First-principles data

Compound & Space group & System & Functional & Remark & Result & experimental value \\
\hline
tetragonal Rh$_4$Cu$_2$In$_2$BC & I4/mmm & +4.5% shear, axes [110] and [001] & r²SCAN+SOC & - & density of states within about 0.2 eV of the Fermi level 0.308 states/eV per atom; energy relative to the unstrained cell 2.351 meV/atom; shear stress 1.341 GPa & - \\
BiSF & P3m1 & - & LDA (VWN) & - & calculated smallest direct gap 1.585 eV & - \\
NbVRu3Si2 & R3m & +3% biaxial strain in the (0001) plane & DFT-HSE06 & - & calculated smallest direct gap 1.303 eV & - \\
trigonal Cd$_4$OTe$_3$ & P3m1 & - & PBEsol+D3(BJ) & doubtful: it includes the strain energy of another functional's geometry & formation energy -0.26 eV per atom & - \\
tetragonal UAsS & P4/nmm & - & DFT-r2SCAN & - & volume 21.5 Å³ per atom & volume 20.41 Å³/atom (diffraction) \\
TiMn2In & P4/mmm & - & MACE-MPA-0 (machine-learned potential) & - & formation energy -0.02 eV per atom & - \\
cubic Ag$_7$Pb & Fm$\bar{3}$m & - & PET-OMat-S (machine-learned potential) & - & bulk modulus 72 GPa & - \\
tetragonal V$_5$S$_4$ & I4/m & +0.5% uniaxial deformation along [001] & PBEsol+DMFT & - & calculated band gap 0.00 eV & - \\
orthorhombic In$_2$GaS & Cmcm & ε$_{biax}$ = -2% in the (010) plane & DFT-PBEsol & - & density of states within about 0.2 eV of the Fermi level 0.362 states/eV per atom; mean in-plane stress, positive in tension -1.706 GPa & - \\
cubic Au$_2$Sn$_3$Pb & Pn$\bar{3}$m & - & DFT-PBEsol & - & volume 25.5 Å³ per atom & - \\
orthorhombic U$_4$B$_3$C$_5$ & Pmm2 & - & rVV10+SOC & - & calculated band gap 0.00 eV & - \\
monoclinic Rb$_2$PbHfSe$_4$ & P2/m & - & DFT-PBEsol & - & density 6.139 g/cm³; mean distance to the nearest neighbour 2.900 Å; lattice constant a 7.438 Å; lattice constant b 4.086 Å; lattice constant c 8.081 Å; β of the conventional cell 106.1 ° & - \\
rhombohedral ordered Sn$_{0.4}$Si$_{0.2}$Ge$_{0.4}$ & R3m & - & SevenNet-0 (machine-learned potential) & - & formation energy 0.09 eV per atom & - \\
Rb2CdPbTe4 & P4/nbm & - & PBEsol+D3(BJ) & doubtful: it includes the strain energy of another functional's geometry & formation energy -0.54 eV per atom & - \\
monoclinic C$_2$H$_{12}$F$_6$N$_6$Ti & C2/m & +2.4% (001) biaxial strain, out-of-plane dimension fixed & r²SCAN+rVV10 & doubtful & hole mass (harmonic mean over directions) 2.314 m_e & - \\
hexagonal TiPdGe & P$\bar{6}$m2 & - & DFT-r2SCAN & - & formation energy -0.66 eV per atom & - \\
monoclinic Mg$_2$HfZrN$_4$ & P2/m & ε$_{biax}$ = -1% in the (001) plane & PET-OMAD-S+D3(BJ) (machine-learned potential) & - & energy relative to the unstrained cell 3.091 meV/atom; mean in-plane stress, positive in tension -4.658 GPa & - \\
orthorhombic SrCuInS$_3$ & Cmcm & - & MACE-MPA-0+D3(BJ) (machine-learned potential) & - & volume 20.2 Å³ per atom & - \\
monoclinic Na$_3$Mn$_2$BiO$_6$ & C2/m & at 15 GPa & r²SCAN-L & - & calculated band gap 1.06 eV & - \\
Ti2Ta2CoAl7 & Imm2 & - & PET-OMat-S (machine-learned potential) & - & bulk modulus 126 GPa & - \\
MoCo5Pt6 & Immm & at 4 GPa & DFT-PBEsol & - & lattice constant a 3.748 Å; lattice constant b 7.395 Å; lattice constant c 11.27 Å; density 16.60 g/cm³; mean distance to the nearest neighbour 2.614 Å; shortest distance from Mo to its first shell of neighbours 2.619 Å & - \\
orthorhombic Fe$_5$Ni$_6$Al & Immm & - & EAM (force field) & without LO-TO splitting & highest zone-center phonon 318 cm⁻¹ & - \\
orthorhombic Ti$_2$Ru$_7$ & Fmmm & constrained to the Ti$_2$Co$_7$ lattice & BEEF-vdW & - & density of states within about 0.2 eV of the Fermi level 1.027 states/eV per atom & - \\
orthorhombic V$_3$Re$_4$Si & Pmmm & - & DFT-r2SCAN & - & density 14.11 g/cm³; mean distance to the nearest neighbour 2.597 Å; lattice constant a 3.023 Å; lattice constant b 4.237 Å; lattice constant c 8.504 Å; mean distance from the Re site to its first shell of neighbours 2.669 Å & - \\
tetragonal Ti$_5$Ir & P4/mmm & - & DFT-HSE06 & - & calculated band gap 0.00 eV & - \\
monoclinic Ga$_2$Si$_2$S$_5$O & Cm & - & mTASK & - & hole mass (harmonic mean over directions) 0.696 m_e & - \\
monoclinic Cu$_2$SiSe$_3$ & Cc & ε$_{biax}$ = +3% in the (100) plane & DFT-r2SCAN & - & volume 21.5 Å³ per atom & - \\
monoclinic La$_4$AlSiNO$_8$ & P2$_1$/c & - & DFT-HSE06 & - & electron effective mass 0.60 electron masses & - \\
tetragonal Sc$_6$Ag$_2$Ga$_3$Sn & I4mm & - & DFT-PBEsol & - & formation energy -0.53 eV per atom & - \\
cubic NiMo & Pm$\bar{3}$m & - & EAM (force field) & doubtful: the cell is unstable against strain in DFT & shear modulus (Hill average) 83.98 GPa; Young's modulus (Hill average) 218.9 GPa; elastic constant C11 268.4 GPa; elastic constant C12 144.2 GPa; elastic constant C44 102.8 GPa; Poisson's ratio (Hill average) 0.303 & - \\
TiSSe & - & sheet, +4% in-plane uniaxial strain perpendicular to the shortest lattice vector & GFN1-xTB (tight binding) & doubtful: so small a gap may close between the k-points & calculated band gap 0.03 eV & - \\
rhombohedral ordered Mg$_{0.25}$Cd$_{0.75}$S & R$\bar{3}$m & - & SevenNet-l3i5 (machine-learned potential) & - & shear modulus (Hill average) 30.35 GPa; Young's modulus (Hill average) 79.88 GPa; elastic constant C11 114.7 GPa; elastic constant C12 50.88 GPa; elastic constant C13 50.50 GPa; elastic constant C33 117.7 GPa & - \\